Simulation summary

Calculations on SrLaSn₆ in R3̄m with r2SCAN yield a heat of formation of -0.46 eV per atom. With r2SCAN, we obtain for ordered Mg₀.₂Zn₀.₈S in I4̄ a modulus of rigidity (G) of 32 GPa and a modulus of elasticity of 83 GPa. Calculations on zinc cobaltite in Fd3̄m (temperature: 300) with Boltzmann equation in PET-MAD, on a structure that the potential relaxed and DFT didn't yield an average lattice thermal conductivity at 300 K from the Boltzmann transport equation with a machine-learned potential of 54.50 W/mK, a largest principal value of the lattice thermal conductivity tensor at 300 K (machine learning interatomic potential, phonon BTE) of 54.50 W/mK, a smallest principal value of the MLIP-based BTE lattice thermal conductivity tensor at 300 K of 54.50 W/mK, a max/min LTC anisotropy at 300 K (MLIP-BTE) of 1.00, an average isotopically pure lattice thermal conductivity at 300 K (BTE, machine-learning potential) of 56.65 W/mK and a mean relative phonon linewidth at 300 K (BTE, machine-learning potential) of 0.34 %. Calculations on bismuth disulfide in C2/m with r2SCAN+D4 yield an a-axis lattice thermal conductivity at 300 K (r2SCAN, phonon BTE) of 1.70 W/mK, a component of the lattice thermal conductivity tensor along b at 300 K (DFT-r2SCAN, BTE) of 2.64 W/mK, a κL,c(300 K) from DFT (r2SCAN) + phonon BTE of 1.12 W/mK, a four-phonon scattering fraction for heat-carrying modes at 300 K from the Boltzmann transport equation with r2SCAN of 12.0 %, a MFP below which phonons contribute 50% of κ_lat at 300 K (r²SCAN, BTE) of 19.4 nm and a κL (avg., isotopically pure, 300 K, r2SCAN-BTE) of 1.67 W/mK. With HSE06, we obtain for InGa2Sb3 in Cc a computed smallest direct gap of 0.65 eV. Calculations on magnesium orthogermanate in Pnma with r2SCAN, of the electrons alone, at long wavelengths yield a double refraction of 0.073 and a refr. index of 1.732. As measured, Mg2GeO4 (Pnma) has a refractive index of 1.698 (powder, at 589 nm, least principal value, grain immersion in white light). With r2SCAN, of the electrons alone, at long wavelengths, we obtain for ZrGe₂O₆ in P3̄1m a double refraction of 0.003 and a refr. index of 2.070. With a thermal average over PBEsol's bands (fitted to HSE06's), we obtain for InS in P63/mmc (carriers: holes) a conductivity effective mass of holes from the HSE06 band structure of 0.622 m_0.